r²SCAN+rVV10 gives C2 Ga1 Hf4 [Cmcm, orthorhombic] an average volume per atom of 15.6 Å^3/atom.
DFT (r2SCAN) predicts that Ga1 N2 Ti3 [P6₃/mmc, hexagonal] has an average volume per atom of 11.8 Å^3/atom.
DFT (r2SCAN) gives Li2 O3 Pb1 [C2/c, monoclinic] an average volume per atom of 10.7 Å^3/atom.
DFT (r2SCAN) predicts that Se1 Si1 [P2₁/c, monoclinic] has an average volume per atom of 25.7 Å^3/atom.
r²SCAN+rVV10 gives Ag2 Ba2 Te3 [R3̄m, rhombohedral] an average volume per atom of 34.2 Å^3/atom.
DFT (r2SCAN) predicts that B12 O1 Pr1 Rb1 [Imm2, orthorhombic] (non-spin-polarized) has an average volume per atom of 10.9 Å^3/atom.
DFT (r2SCAN) gives Mg2Ru5B4 [Pbam] an average volume per atom of 11.2 Å^3/atom. Measurements on it find a volume of 11.25 Å³/atom (diffraction).
r²SCAN+D4 predicts that NbPtMoS7 [C2/m] (no spin) has an average volume per atom of 19.7 Å^3/atom.
DFT (r2SCAN) gives C30 F1 Hf20 V20 [C2/m, monoclinic] (non-spin-polarized) an average volume per atom of 12.0 Å^3/atom.
DFT (r2SCAN) predicts that C3 Cr2 Ti2 [C2/m, monoclinic] has an average volume per atom of 10.5 Å^3/atom.
r²SCAN+rVV10 predicts that Cd1 Cs1 La1 Se3 [Cmcm, orthorhombic] has an average volume per atom of 33.5 Å^3/atom.
hybrid DFT (HSE06) gives K₂Si₄O₉ wadeite an average volume per atom of 12.1 Å^3/atom. Measurements on K2Si4O9 (P63/m) find a volume of 12.00 Å³/atom (diffraction).